With WC, we obtain for Ga5BAs6 in Pmm2 a theoretical widest band gap in the vicinity of the Fermi level of 0.556 eV and a theoretical E_LUMO − E_HOMO of 0.556 eV. With GGA-PBEsol, we obtain for In3Ga2AlN6 in Cm a formation energy referenced to the P31m phases of Ga₅AlN₆ and In₅AlN₆ of 6.021 meV/atom and a direction-averaged hole mass m_h (harmonic mean) of 0.320 mₑ. Calculations on β-FeB in Pnma with LDA yield an average DOS within approximately ±0.2 eV of the Fermi level of 0.808 states/eV per atom, a spin polarization near the Fermi level of -70.61 % and a largest on-site spin moment of 1.261 μ_B. Experiment gives FeB (Pnma) an ordered moment of 1.1 μB (for Fe, 4 K, magnetisation). With rev-vdW-DF2, we obtain for alpha-GeS a volume per atom of 21 A^3/atom. In the lab, GeS (Pnma) shows a volume of 20.48 Å³/atom (diffraction). With r2SCAN+D3(BJ), we obtain for Sb₂InP₃(11-20) surface in P-6m2, #187 (4.6 Å thick film) a vacuum work function of 4.8 eV. With GGA-PBEsol, we obtain for Ga₃Al₂As₅(11-20) surface in R3m, #160 (8.0 Å thick film) a nearest-neighbor distance averaged over all atoms of 2.434 Å, a slab thickness between the outermost nuclei of 6.533 Å and a shortest interatomic distance of 2.420 Å. Calculations on a Bi dopant on a W site in WMoS₂Te₂ in P3m1, #156 (1/4 substitution) with MACE-MPA-0 (machine-learned potential) (remark: doubtful: it includes the strain energy of another functional's geometry) yield an energy of substitution of 3.4 eV. Calculations on PdAu in Pm-3m, #221 with GGA-PBE yield a polycrystalline shear modulus in the Voigt-Reuss-Hill approximation of 30.96 GPa and a Young's modulus E in the Hill approximation of 86.88 GPa.